Calculated properties

| compound | symmetry | system | theory | volume [Å³ per atom] | lab value |
|---|---|---|---|---|---|
| Se | C2/m | at 2 GPa | PET-OMat-S+D3(BJ) (machine-learned potential) | 24.4 | Se (P21/c) at ambient pressure: volume = 30.13 Å³/atom (diffraction) |
| Ga$_{7}$N$_{3}$Sb$_{4}$ | R3, No. 146 | - | PET-OMat-S (machine-learned potential) | 20.2 | - |
| Zr$_{3}$Sc$_{3}$Ru$_{2}$Pt$_{4}$ | I4/mmm, No. 139 | - | HSE | 17.7 | - |
| MgZr$_{4}$Cu | P4/mmm, No. 123 | - | HISS | 21.8 | - |
| YScZnIn | F-43m, No. 216 | - | SevenNet-l3i5 (machine-learned potential) | 23.1 | - |
| GaAl$_{5}$As$_{5}$Sb | P3m1, No. 156 | - | GGA-PBEsol | 23.8 | - |
| B$_{4}$PAsSb$_{2}$ | Amm2, No. 38 | biaxial ε$_{∥}$ = -0.75%, (010) plane | vdW-DF3-opt2 | 15.1 | - |
| A15 V$_{3}$Al | - | - | GGA-PBEsol | 13.4 | - |
| Tl2ICl | Pm | - | DFT-LDA | 32.2 | - |
| BaPdInSi$_{2}$ | I4mm, No. 107 | - | r2SCAN+SOC | 22.5 | - |
| Nb$_{2}$V$_{3}$Al | R-3m, No. 166 | biaxial ε$_{∥}$ = -2.4%, (11-20) plane | GGA-PBEsol | 14.5 | - |
| CdMg$_{2}$O$_{3}$ | P3m1, No. 156 | - | r²SCAN | 13.2 | - |
| BaBe$_{2}$P$_{2}$ | P-3m1, No. 164 | - | PET-OMat-S (machine-learned potential) | 19.0 | - |
| PtZr$_{2}$S$_{3}$Te$_{3}$ | Cm, No. 8 | - | HSE06+D3(BJ) | 22.9 | - |
| gold monosulfide | C2/m, No. 12 | biaxial ε$_{∥}$ = -0.75%, (100) plane | rev-vdW-DF2 | 21.8 | - |
| lithium indium telluride | P-3m1, No. 164 | under 2 GPa pressure | revTPSS | 25.4 | - |